{"compound": "Cu₂GaAlTe₄", "space_group": "Fmm2", "experimental value": "Cu2GaAlTe4 (alloy, I-42d): band gap = 1.42 eV (nanostructure)", "method": "r2SCAN meta-GGA", "theoretical band gap [eV]": 0.50}
{"compound": "AgIn", "system": "(100)-oriented slab, slab thickness of about 13 Å, surface indexed in the ordered cell", "method": "DFT (PBEsol)", "work function [eV]": 4.04}